Simulation summary

optB88-vdW gives ReSnTeS$_2$Se (space group #8) a density of states within about 0.4 eV of the Fermi level of 0.406 states/eV per atom. optPBE-vdW predicts that CaAuGa (space group Pnma) has a density of states within about 0.4 eV of the Fermi level of 0.503 states/eV per atom. DFT-LDA predicts that ScIn$_2$S$_4$ (scandium indium sulfide) (space group #74) (+3% shear, axes [100] and [001]) has a density of states within about 0.4 eV of the Fermi level of 0.400 states/eV per atom. rev-vdW-DF2 gives Sn5SSe5Te4 (space group P3m1) a density of states within about 0.4 eV of the Fermi level of 0.393 states/eV per atom. mBEEF predicts that Ti$_2$TaNbCo$_4$Al$_4$ (space group #8) (+1.5% biaxial strain parallel to (001)) has a density of states within about 0.4 eV of the Fermi level of 0.682 states/eV per atom. r2SCAN meta-GGA predicts that the Mo-Co-Ni-Pt compound Mo$_4$Co$_2$NiPt (space group #25) has a density of states within about 0.4 eV of the Fermi level of 0.766 states/eV per atom. r2SCAN meta-GGA predicts that Co4CuSe8 (space group F-43m) (-0.5% biaxial strain in the (111) plane) has a density of states within about 0.4 eV of the Fermi level of 0.501 states/eV per atom, an energy relative to the unstrained cell of 0.232 meV/atom and a mean in-plane stress, positive in tension of -0.434 GPa. rev-vdW-DF2 predicts that ReTe$_2$ (rhenium ditelluride) (space group #187) has a density of states within about 0.4 eV of the Fermi level of 0.772 states/eV per atom, an elastic constant C11 of 80.62 GPa, an elastic constant C12 of 83.83 GPa, an elastic constant C13 of 22.08 GPa, an elastic constant C33 of 29.33 GPa and an elastic constant C44 of 17.02 GPa. DFT (PBEsol) predicts that SrCaAgMg (space group P21/m) has a density of states within about 0.4 eV of the Fermi level of 0.716 states/eV per atom and an energy relative to the Pm order of -26.37 meV/atom. DFT (PBEsol) predicts that La$_4$Y$_4$SnGe$_3$C$_2$ (space group #38) has a density of states within about 0.4 eV of the Fermi level of 0.307 states/eV per atom. r2SCAN+rVV10 predicts that Mo$_5$CrN$_6$ (molybdenum chromium nitride) (space group #12) has a density of states within about 0.4 eV of the Fermi level of 0.487 states/eV per atom, a spin polarisation near the Fermi level of 6.73 % and a largest spin moment on one atom of 2.532 μB. HSE06 hybrid DFT predicts that U$_2$Fe$_3$Si (uranium iron silicide) (space group #194) (remark: doubtful: a missing or small moment may come from starting with too little spin, or none) has a density of states within about 0.4 eV of the Fermi level of 0.694 states/eV per atom. HSE06 hybrid DFT gives Hf5Si3 (space group P63/mcm) a density of states within about 0.4 eV of the Fermi level of 0.321 states/eV per atom. r2SCAN meta-GGA gives the Ru-Ag-Cu-Ni compound Ru$_4$Ag$_2$CuNi$_5$ (space group #8) (ordered Cm structure with 33% unlike-atom pairs) a density of states within about 0.4 eV of the Fermi level of 0.867 states/eV per atom, a spin polarisation near the Fermi level of -27.02 %, a largest spin moment on one atom of 1.696 μB and an energy relative to the Cm order with 44% unlike pairs of 9.067 meV/atom. Experiment gives unstrained VAu4 (I4/m) an ordered moment of 1 μB (for V, pulsed-field magnetization). v2-sregTM gives VAu4 (space group C2/m) (-2.4% biaxial strain in the (001) plane) a density of states within about 0.4 eV of the Fermi level of 0.546 states/eV per atom and a largest spin moment on one atom of 1.849 μB. r2SCAN+SOC gives La$_2$AsSe (space group #59) a density of states within about 0.4 eV of the Fermi level of 0.420 states/eV per atom.